Computed values

Calculations on a (112̄0)-oriented film of Ga₄BP₄Sb (about 8 Å thick, orientation given in the ordered crystal's axes, with arsenic in place of the outermost phosphorus) with HSE06 yield a computed VBM–CBM gap of 0.97 eV. With HSEsol+SOC, we obtain for a (100)-oriented surface of barium thioaluminate (BaAl₂S₄) (I422, No. 97) (3.8 Å thick) a computed VBM–CBM gap of 3.98 eV. As measured, bulk BaAl2S4 (cubic, Pa-3) has a band gap of 4.1 eV. Calculations on intermetallic Pt₅Sn₂ (P4/mmm, No. 123) with LDA yield a DOS near EF (about ±0.4 eV) of 0.278 states/eV per atom. Calculations on Fe₅GaP (iron gallium phosphide) (P4/mmm, No. 123) with PBEsol+SOC yield a DOS near EF (about ±0.4 eV) of 0.848 states/eV per atom, a maximum local spin moment of 2.286 μ_B and a maximum magnitude of the site-projected orbital moment of 0.069 μ_B. With GW (G0W0 from r2SCAN), we obtain for a selenium atom occupying an oxygen lattice site (SeO) (next to 2 Al and 1 Ti) in tialite (aluminum titanate) (1 out of 30) a computed maximum bandgap in the neighbourhood of the Fermi energy of 4.660 eV and a computed HOMO-LUMO energy gap ΔEHL of 4.660 eV. With LDA, we obtain for Pb4AsI5 (C2/m) a mean atomic volume of 36.1 Å³ per atom. Calculations on the (100) surface of LaCoNiAs2 (I-4m2) (8.1 Å film) with PBEsol yield a work function of 3.98 eV. Calculations on intermetallic Ni₁₀HgAu (C2/m, No. 12) with SevenNet-0 (machine-learned potential) yield a Voigt–Reuss–Hill shear modulus of 48.13 GPa, a VRH Young's modulus of 132.7 GPa, a highest Gamma-point phonon wavenumber of the calculated cell of 267.5 1/cm, an energy relative to the composition-weighted average of Ni₅Au and Ni₅Hg in their Cmmm forms of -11.92 meV per atom, a Voigt-Reuss-Hill Poisson ratio ν_VRH of 0.378 and an aggregate compressional wave velocity VP of 4.681 km s⁻¹. Calculations on intermetallic Zr₅Ta₃Rh (Imm2, No. 44) with r²SCAN yield a volumetric mass density of 10.21 g cm⁻³, an average distance from each atom to its closest neighbor of 2.851 Å, a lattice constant a of 3.337 Å, a cell parameter along the b axis of 10.23 Å, a cell length c of 10.50 Å and a Zr–neighbour distance averaged over the 14 closest atoms of 3.178 Å. With PET-OMat-S (machine-learned potential), we obtain for CaLa2ThN4 (I4/mmm) an E_form of -1.42 eV atom⁻¹. Calculations on Ga₃Al₂PAs₄ (Cm, No. 8) with LDA yield a computed maximum bandgap in the neighbourhood of the Fermi energy of 1.114 eV and a computed HOMO-LUMO energy gap ΔEHL of 1.114 eV. Calculations on a neutral molybdenum monovacancy (VMo) (next to 8 Mo) in intermetallic Ta₃Mo₅ (Im3̄m, No. 229) (molybdenum-rich, 32 atoms/cell) with HSE06 (remark: doubtful: it includes the strain energy of another functional's geometry) yield an energy of formation of 5.19 eV. With PBEsol, we obtain for Ta7NbC4 (Pm) a bulk modulus of 271 GPa. Calculations on Pt₂ZnSi₂ (platinum zinc silicide) (C2/m, No. 12) with MACE-MPA-0 (machine-learned potential) yield a bulk modulus of 149 GPa. With PBEsol, we obtain for intermetallic NbCoAl(001) surface (Pnma, No. 62) (10.9 Å thick) a γ_surf of 2.36 J m-2. With HSE06, we obtain for Yb₂Ni₁₂As₇ (ytterbium nickel arsenide) (P6̄, No. 174) a DOS near EF (about ±0.4 eV) of 0.409 states/eV per atom. Calculations on KNaPdS2 (Cmc21) with PBEsol+DMFT yield a long-time d-shell moment in the paramagnet (maximum over sites) of 0.001 μ_B and a maximum short-time (τ = 0) d-shell moment of 0.790 μ_B. Calculations on intermetallic Ta₂Ni₃Rh (Amm2, No. 38) with LDA (remark: doubtful: it includes the strain energy of another functional's geometry) yield an energy relative to the composition-weighted average of TaRh₂ and TaNi₂ in their Immm forms of -0.867 meV per atom. Calculations on Ti₂Ta₃Si₄ (titanium tantalum silicide) (P2₁/c, No. 14) with HSE06 yield a DOS near EF (about ±0.4 eV) of 0.316 states/eV per atom. Calculations on a copper atom occupying a manganese lattice site (CuMn) in intermetallic MnGa₄ (R3̄m, No. 166) (1 out of 6) with PBEsol+DMFT yield a long-time d-shell moment in the paramagnet (maximum over sites) of 0.869 μ_B and a maximum short-time (τ = 0) d-shell moment of 2.073 μ_B. With SG4, we obtain for a niobium atom occupying a zirconium lattice site (NbZr) in intermetallic ZrAgCu (P6̄m2, No. 187) (1 out of 12) (remark: doubtful: it includes the strain energy of another functional's geometry) a substitution energy of 0.62 eV. Calculations on a neutral carbon interstitial defect (Cᵢ) in intermetallic Ga₅AlSn (P4/mmm, No. 123) (supercell size: 28 atoms) with r2SCAN+SOC yield a DOS near EF (about ±0.4 eV) of 0.393 states/eV per atom. With PBEsol, we obtain for Po (Pm-3m) a mean atomic volume of 35.8 Å³ per atom. Experiment gives it a volume of 37.43 Å³/atom (283 K, diffraction). With PBEsol, we obtain for In₂NAs(110) surface (Pmc2₁, No. 26) (6.7 Å thick) an EA of 4.31 eV.